| compound | symmetry | case | functional | remark | result | measured |
|---|---|---|---|---|---|---|
| HfCoAl | P31m | - | DFT (r2SCAN) | - | cell parameter a 6.829 Å; c 3.379 Å | - |
| Mg₂ZnSSe₂ | Cmc2₁ | As incorporated on the Se sublattice (As_Se), 1 out of 16 | hybrid DFT (HSE06) | - | cell parameter a 12.39 Å; cell length b 7.114 Å; c 6.563 Å; average distance from the dopant site to its 4 nearest neighbors 2.597 Å; relative change in volume per atom 0.242 % | - |
| WSi₇GeC₇ | Cm | far configuration | DFT (r2SCAN) | - | cell parameter a 11.07 Å; cell length b 6.382 Å; c 11.98 Å; shortest Ge–Ge distance 5.622 Å | - |
| GaBP₂ | Pmc2₁ | Hg incorporated on the Ga sublattice (Hg_Ga), 1 out of 8 | DFT (r2SCAN) | - | cell parameter a 3.435 Å; cell length b 6.251 Å; c 5.865 Å; average distance from the dopant site to its 4 nearest neighbors 2.451 Å; relative change in volume per atom 0.851 % | - |
| V₁₀Si₆C | P-31m | - | DFT (r2SCAN) | - | cell parameter a 7.098 Å; c 4.794 Å | - |
| ScPdNiSi3 | C2/m | Pt substituting for Pd, 1 in 8 | DFT (r2SCAN) | - | cell parameter a 5.451 Å; cell length b 5.449 Å; c 12.38 Å; average distance from the dopant site to its 8 nearest neighbors 2.594 Å; relative change in volume per atom 0.021 % | - |
| CsPbCl2Br | Cmmm | Au substituting for Pb, 1 in 6 | DFT (r2SCAN) | - | cell parameter a 10.82 Å; cell length b 10.86 Å; c 6.082 Å; average distance from the dopant site to its 6 nearest neighbors 2.722 Å; relative change in volume per atom -3.075 % | - |
| ordered In₀.₂₅Ga₀.₇₅Se₀.₈₇₅S₀.₁₂₅ | P3m1 | Cl incorporated on the Se sublattice (Cl_Se) (site 3 of 7), 1 out of 21 | r2SCAN+D3(BJ) | - | cell parameter a 3.800 Å; c 32.50 Å; average distance from the dopant site to its 3 nearest neighbors 2.570 Å; relative change in volume per atom 0.070 % | - |
| Y₃O₄Cl | Cmcm | S incorporated on the O sublattice (S_O) (site 1 of 3), 1 out of 16 | hybrid DFT (HSE06) | - | cell parameter a 4.022 Å; cell length b 11.80 Å; c 11.69 Å; average distance from the dopant site to its 3 nearest neighbors 2.645 Å; relative change in volume per atom 2.400 % | - |
| AgSn₂As₃ | Cc | Ge incorporated on the As sublattice (Ge_As) (site 1 of 3), 1 out of 18 | DFT (r2SCAN) | - | cell parameter a 7.386 Å; cell length b 12.92 Å; c 7.368 Å; average distance from the dopant site to its 4 nearest neighbors 2.618 Å; relative change in volume per atom -0.135 % | - |
| NbIr | P4/mmm | - | DFT (r2SCAN) | - | cell parameter a 2.860 Å; c 3.874 Å | a = 2.848, c = 3.859 Å (diffraction) |
| La2Rh4AgSn3 | C222 | Sb substituting for Sn (8-fold site), 1 in 9 | DFT (r2SCAN) | - | cell parameter a 6.228 Å; cell length b 6.239 Å; c 11.04 Å; average distance from the dopant site to its 8 nearest neighbors 2.919 Å; relative change in volume per atom 0.057 % | - |
| ScPtPdNi | Pmmm | - | DFT (r2SCAN) | - | cell parameter a 3.776 Å; cell length b 3.938 Å; c 3.954 Å | - |
| L12 Fe₃Pt | Pm-3m | Mg incorporated on the Pt sublattice (Mg_Pt), 1 out of 8 | DFT (r2SCAN) | - | cell parameter a 3.744 Å; average distance from the dopant site to its 12 nearest neighbors 2.655 Å; relative change in volume per atom 0.075 % | - |
| NbInS₂ | - | thin (11-20)-oriented layer, thickness t ≈ 8 Å | DFT (PBEsol) | - | cell parameter a 5.685 Å; cell length b 8.625 Å; average distance from each atom to its closest neighbor 2.505 Å; vertical distance between the top and bottom atoms 6.866 Å | - |
| Sr₃YRhO₆ | R-3c | - | DFT (PBEsol) | - | cell parameter a 9.695 Å; c 11.26 Å | - |
| Co₇Pd₄Ni₅ | Pmm2 | Ir incorporated on the Co sublattice (Ir_Co) (site 5 of 7), x_Ir = 14.3% | DFT (r2SCAN) | - | cell parameter a 2.611 Å; cell length b 4.211 Å; c 17.68 Å; average distance from the dopant site to its 12 nearest neighbors 2.621 Å; relative change in volume per atom 2.462 % | - |
| ordered In₀.₈Al₀.₂P₀.₂Sb₀.₈ | Cm | Sn incorporated on the In sublattice (Sn_In) (site 2 of 4), 1 out of 12 | DFT (r2SCAN) | - | cell parameter a 14.76 Å; cell length b 4.550 Å; c 10.96 Å; average distance from the dopant site to its 4 nearest neighbors 2.795 Å; relative change in volume per atom 0.808 % | - |
| K₂Pd₃Te₄ | Fmmm | - | DFT (r2SCAN) | - | cell parameter a 6.600 Å; cell length b 11.99 Å; c 13.89 Å; density 5.486 g/cc; average distance from each atom to its closest neighbor 2.888 Å; shortest interatomic distance 2.631 Å | - |
| MgY₄AuZn₂ | R-3m | Ag incorporated on the Mg sublattice (Ag_Mg), 1 out of 4 | DFT (r2SCAN) | - | cell parameter a 5.110 Å; c 25.07 Å; average distance from the dopant site to its 14 nearest neighbors 3.319 Å; relative change in volume per atom -0.801 % | - |
| RbCO2 | Pbam | F substituting for O (site 1 of 2), 1 in 16 | hybrid DFT (HSE06) | - | cell parameter a 6.337 Å; cell length b 11.35 Å; c 3.674 Å; average distance from the dopant site to its nearest neighbor 1.435 Å; relative change in volume per atom -0.103 % | - |
| In₃S₄ | Fd-3m | - | DFT (r2SCAN) | - | cell parameter a 11.05 Å; density 4.654 g/cc; average distance from each atom to its closest neighbor 2.588 Å; mean separation ⟨d⟩ between sulfur and its 4 closest neighbors 2.643 Å | a = 10.724 Å (diffraction) |
| 1T-PdTe₂ | - | - | DFT (r2SCAN) | - | cell parameter a 4.070 Å; c 5.222 Å | a = 4.037, c = 5.13 Å (X-ray diffraction) |
| PbO | I4/m | Cu incorporated on the Pb sublattice (Cu_Pb), 1 out of 12 | r2SCAN+rVV10 | - | cell parameter a 10.08 Å; c 3.437 Å; average distance from the dopant site to its 3 nearest neighbors 1.862 Å; relative change in volume per atom -2.774 % | - |
| NbSnS₃Se | P3m1 | Bi incorporated on the Sn sublattice (Bi_Sn) (next to 6 S), 1 out of 6 | r2SCAN+D3(BJ) | - | cell parameter a 3.579 Å; c 23.96 Å; average distance from the dopant site to its 6 nearest neighbors 2.686 Å; relative change in volume per atom 1.213 % | - |
| InNiSn | F-43m | Cu incorporated on the Ni sublattice (Cu_Ni), 1 out of 8 | DFT (r2SCAN) | - | cell parameter a 6.189 Å; average distance from the dopant site to its 8 nearest neighbors 2.723 Å; relative change in volume per atom 1.000 % | - |
| Hf₅Ge₃ | P6₃/mcm | Ag incorporated on the Hf sublattice (Ag_Hf) (8-fold site), 1 out of 20 | DFT (r2SCAN) | - | cell parameter a 7.934 Å; c 5.528 Å; average distance from the dopant site to its 8 nearest neighbors 2.824 Å; relative change in volume per atom -0.152 % | - |
| RbScTe2 | R3m | - | DFT (r2SCAN) | - | cell parameter a 4.323 Å; c 25.59 Å | - |
| BN | F-43m | Pt substituting for B, 1 in 27 | DFT (r2SCAN) | - | cell parameter a 3.669 Å; average distance from the dopant site to its 4 nearest neighbors 1.913 Å; relative change in volume per atom 5.011 % | - |
| Nb₃Cr₅N₄ | P4mm | vanadium incorporated on the Cr sublattice (site 2 of 5), 1 out of 20 | DFT (r2SCAN) | doubtful | cell parameter a 3.014 Å; c 14.67 Å; average distance from the dopant site to its nearest neighbor 2.095 Å; relative change in volume per atom 0.120 % | - |
| PtCoO2 | R-3m | Mn substituting for Co, 1 in 7 | DFT (r2SCAN) | - | cell parameter a 2.836 Å; c 17.88 Å; average distance from the dopant site to its 6 nearest neighbors 1.949 Å; relative change in volume per atom 1.488 % | - |
| HgAl2Te4 | I-4 | Cd substituting for Al (site 2 of 2), 1 in 10 | DFT (r2SCAN) | - | cell parameter a 6.198 Å; c 12.03 Å; average distance from the dopant site to its 4 nearest neighbors 2.829 Å; relative change in volume per atom 0.056 % | - |